Calculated properties

C40 CrSi2 [P6222], +1% uniaxial strain along [0001] by SevenNet-0 (machine-learned potential) -> average volume per atom 12 A^3/atom [expt.: unstrained CrSi2 (P6422): volume = 12.02 Å³/atom (diffraction)]
Pt-Tl compound PtTl4 [Im-3m], under 1 GPa pressure by r2SCAN meta-GGA -> average volume per atom 29 A^3/atom
AlIn5N4P2 [Cm], +3.6% strain applied along the [100] axis by MACE-MPA-0+D3(BJ) (machine-learned potential) -> average volume per atom 17 A^3/atom
B3N2P [Imm2] by GFN1-xTB (tight binding) -> average volume per atom 8 A^3/atom
cubic SrF2, -2% (110) biaxial strain by DFT-LDA -> average volume per atom 15 A^3/atom [expt.: unstrained SrF2 (Fm-3m): volume = 15.54 Å³/atom (diffraction)]
Zn3Hg3S5Se [P3m1] by GGA-PBEsol -> average volume per atom 23 A^3/atom
Al2Ga2CdMgO8 [Imm2], +1% strain applied along the [100] axis by r2SCAN meta-GGA -> average volume per atom 11 A^3/atom
Pt3Al [Pm-3m], +1.6% biaxial strain in the (001) plane by r2SCAN meta-GGA -> average volume per atom 15 A^3/atom